Simulation summary

Compound; Space group; Case; Functional; Remark; Result; experiment
ordered GeS₀.₂₅Se₀.₇₅; Pm, #6; +2% uniaxial strain along [010]; rev-vdW-DF2; -; volume 23.0 Å³/atom; -
HPC-bismuth trioxide; -; -; PET-OMAD-S (machine-learned potential); -; volume 14.9 Å³/atom; Bi2O3 (P-421c): volume = 16.91 Å³/atom (diffraction)
CoAg7; Fm-3m; -; MS1; not the ground state; "density of states within about 0.2 eV of the Fermi level 1.144 states/eV per atom; spin polarisation near the Fermi level -75.10 %; largest spin moment on one atom 1.989 μB"; -
C₈H₂₂N₂O₂₀; P1̄, #2; at 3 GPa; r2SCAN+D3(BJ); doubtful; mean electron effective mass 6.98 m_e; -